DFT results

Compound & Space group & Case & Theory & Remark & Atomic volume [Å³/atom] & experimental value \\
\hline
Ir$_{2}$RhAl$_{3}$ intermetallic & Cmmm & - & OFR2 & - & 13.3 & - \\
mercury iodide (HgI$_{3}$) & C2 & - & DFT (LDA) & doubtful: it relaxed to a cell whose proportions differ from the given one's by over 8% & 37.5 & - \\
magnesium sulphide (MgS) & R3m & - & PET-OMat-S+D3(BJ) (machine-learned potential) & - & 22.2 & MgS (Fm-3m): volume 17.61 Å³/atom (diffraction) \\
Al2 As2 In1 P1 & Immm & - & DFT-PBEsol & - & 18.8 & - \\
C2 Ge4 Pb1 Si4 Sn1 & Cm & - & SevenNet-0 (machine-learned potential) & - & 20.6 & - \\
hafnium tin sulfide (Hf$_{2}$Sn$_{3}$S$_{10}$) & P$\bar{3}$m1 & - & MACE-MPA-0+D3(BJ) (machine-learned potential) & - & 21.9 & - \\
Al3InSe4 & Pm-3m & - & DFT-r2SCAN & - & 21.6 & - \\
TiGaAl intermetallic & P$\bar{6}$m2 & - & DFT-r2SCAN & - & 15.6 & - \\
Al1 B1 In1 P3 & P3m1 & - & DFT-r2SCAN & - & 19.2 & - \\
Mo1 S5 Se3 W3 & P3m1 & - & r2SCAN+D3(BJ) & - & 18.9 & - \\
magnesium zinc oxide (MgZn$_{3}$O$_{4}$) & Pm & - & DFT-PBEsol & - & 11.8 & - \\
As2 Ge2 Sc1 Zr1 & P4mm & - & DFT-HSE06 & - & 18.9 & - \\
hafnium titanium sulfide (Hf$_{2}$TiS$_{6}$) & C2/m & - & r2SCAN+rVV10 & - & 21.4 & - \\
sodium tantalum bismuth oxide (Na$_{2}$TaBiO$_{6}$) & R3 & +0.8% biaxial strain in the (0001) plane & rev-vdW-DF2 & - & 12.8 & - \\
cobalt nickel silicide (CoNi$_{3}$Si$_{8}$) & Pm$\bar{3}$m & -1.5% uniaxial strain along [110] & DFT-PBEsol & - & 12.7 & - \\
AgLa intermetallic & Pm$\bar{3}$m & - & DFT-PBEsol & - & 26.4 & volume 26.58 Å³/atom (diffraction) \\
VIr$_{2}$Rh intermetallic & P4/mmm & -2% biaxial strain in the (110) plane & r2SCAN+SOC & - & 13.3 & - \\
Ag2 Ge1 Hg1 S1 Se2 Te1 & P1 & - & DFT-PBEsol & - & 26.1 & - \\
magnesium cadmium selenide (MgCd$_{3}$Se$_{4}$) & Cm & - & DFT-PBEsol & - & 27.7 & - \\
ZnCdSn2P3As & P1 & - & DFT-PBEsol & - & 24.3 & - \\
gold arsenide (AuAs) & P$\bar{3}$m1 & - & PET-OMat-S (machine-learned potential) & - & 22.2 & - \\
potassium barium tin iodide (K$_{2}$BaSnI$_{6}$) & R3 & - & AM05 & - & 49.2 & - \\
As1 Ga2 In2 P3 & Pm & - & MS2 & - & 23.4 & - \\
Al1 As1 Ga2 P2 & P$\bar{3}$m1 & - & MACE-MPA-0 (machine-learned potential) & - & 17.3 & - \\